First-principles data

manganese aluminum silicide (MnAlSi) [P4/nmm], (001) facet, thickness t = 11.4 Å; v2-sregTM; magnetic moment 0.66 μB/atom
europium ruthenium arsenide (EuRu₂As₂), (101) thin film, thickness of about 8 Å, with substitution of the outermost As by P; r2SCAN; magnetic moment 1.48 μB/atom
monoclinic MnCoLa₂O₆; r2SCAN; magnetic moment 0.60 μB/atom [experiment: saturation moment per atom 0.568 μB (powder, 5 K, vibrating-sample magnetometry at 5 T)]
PdCo2Ge2 [P4/mbm], (101) surface, 8.8 Å film; r2SCAN (remark: doubtful); magnetic moment 0.18 μB/atom